Q: What does r2SCAN give for Ba3GaN3 (Cmcm)?
A: The atomic volume is 21.8 Å³/atom.

Q: What does r2SCAN give for Sn22GdSbO48 (No. 35)?
A: The atomic volume is 12.2 Å³/atom.

Q: What does r2SCAN give for NiAs-type MnAs?
A: The atomic volume is 17.4 Å³/atom.
Experiment gives MnAs (Pnma) a volume of 16.73 Å³/atom (diffraction).

Task: estimate the r2SCAN+rVV10 result for SnZr2N4 (No. 227).
Answer: atomic volume 13.5 Å³/atom

Task: estimate the r2SCAN+rVV10 result for Ta14S29 (No. 1).
Answer: atomic volume 19.8 Å³/atom

Q: What does r2SCAN give for MoWMg2N4 (No. 187)?
A: The atomic volume is 9.7 Å³/atom.

Task: estimate the BEEF-vdW result for NiScEr (No. 62).
Answer: atomic volume 20.8 Å³/atom

Task: estimate the r2SCAN result for ScCo2 (P63/mmc).
Answer: atomic volume 13.8 Å³/atom
In the lab, ScCo2 (Fd-3m) shows a volume of 13.63 Å³/atom (diffraction).

Task: estimate the r2SCAN result for DyCaCsSe3 (No. 14).
Answer: atomic volume 30.6 Å³/atom

Q: What does r2SCAN give for LiAlC (Pnma)?
A: The atomic volume is 10.0 Å³/atom.

Q: What does r2SCAN give for AlRuFeV (No. 129)?
A: The atomic volume is 12.3 Å³/atom.

Q: What does r2SCAN give for TaTiSrKN4 (No. 129)?
A: The atomic volume is 15.8 Å³/atom.

Task: estimate the r2SCAN result for In5As3P2 (No. 5).
Answer: atomic volume 27.4 Å³/atom

Q: What does r2SCAN give for β-Pd3Nb (No. 59)?
A: The atomic volume is 15.3 Å³/atom.
When it is measured, the volume is 15.06 Å³/atom (diffraction).

Task: estimate the r2SCAN result for SrNaSbO4 (No. 14).
Answer: atomic volume 13.8 Å³/atom

Task: estimate the r2SCAN+U result for cubic V2HfO7 (No. 205).
Answer: atomic volume 17.5 Å³/atom
In experiments on V2HfO7 (Pa-3), the volume is 16.77 Å³/atom (diffraction).